Computed values

formula	symmetry	method	result	measured
LaBO$_3$	#9	HSE06 hybrid DFT	calculated minimum vertical gap between the valence and conduction bands 6.17 eV; calculated E$_g$ (with SOC) 6.17 eV	-
ZnMg$_3$O$_4$	#221	r2SCAN meta-GGA	calculated minimum vertical gap between the valence and conduction bands 4.29 eV	-
CaAs$_2$O$_6$	#162	HSE06 hybrid DFT	calculated minimum vertical gap between the valence and conduction bands 6.16 eV; density 4.60 g/cm^3	-
Zr$_3$YKCs$_8$As$_8$	#5	HSE06 hybrid DFT	calculated minimum vertical gap between the valence and conduction bands 1.41 eV; calculated E$_g$ (with SOC) 1.40 eV	-
CdZnO2	Pmc21	HSE06 hybrid DFT	calculated minimum vertical gap between the valence and conduction bands 1.59 eV; density 6.24 g/cm^3; energy relative to the most stable decomposition products 23 meV/atom	-
3R beta-In$_2$Se$_3$	-	HSE06 hybrid DFT	calculated minimum vertical gap between the valence and conduction bands 1.01 eV	smallest direct gap 1.16 eV (β, in the basal plane, 300 K, optical absorption)
NbAlSrO$_5$	#15	HSE06 hybrid DFT	calculated minimum vertical gap between the valence and conduction bands 4.83 eV; calculated E$_g$ (with SOC) 4.72 eV	-
Mo$_2$WGaCuO$_8$	#36	r2SCAN meta-GGA	calculated minimum vertical gap between the valence and conduction bands 0.59 eV; calculated E$_g$ (with SOC) 0.54 eV	-
Pb$_4$SrSe$_5$	#166	HSE06 hybrid DFT	calculated minimum vertical gap between the valence and conduction bands 1.12 eV	-
Ba8Hf3Zr5O24	R-3m	HSE06 hybrid DFT	calculated minimum vertical gap between the valence and conduction bands 4.81 eV; calculated E$_g$ (with SOC) 4.77 eV	-
V$_2$ThMgO$_8$	#4	r2SCAN+U	calculated minimum vertical gap between the valence and conduction bands 3.77 eV	-
BaPTe$_3$	#14	HSE06 hybrid DFT	calculated minimum vertical gap between the valence and conduction bands 1.97 eV	-
ScY$_2$Rb$_3$Se$_3$S$_3$	#8	HSE06 hybrid DFT	calculated minimum vertical gap between the valence and conduction bands 3.33 eV	-
MoO$_3$	#40	HSE06 hybrid DFT	calculated minimum vertical gap between the valence and conduction bands 4.58 eV; calculated E$_g$ (with SOC) 3.49 eV	MoO3 (orthorhombic alpha-MoO3, Pnma): smallest direct gap 3.2 eV (nanostructure, diffuse reflectance spectroscopy); MoO3 (orthorhombic layered, Pnma): band gap 3.0 eV
Pt$_4$Ge$_3$Sb$_2$Te$_3$	#146	HSE06 hybrid DFT	calculated minimum vertical gap between the valence and conduction bands 0.62 eV	-
Al$_2$Be$_3$Ce$_3$O$_{12}$	#230	HSE06 hybrid DFT	calculated minimum vertical gap between the valence and conduction bands 3.30 eV	-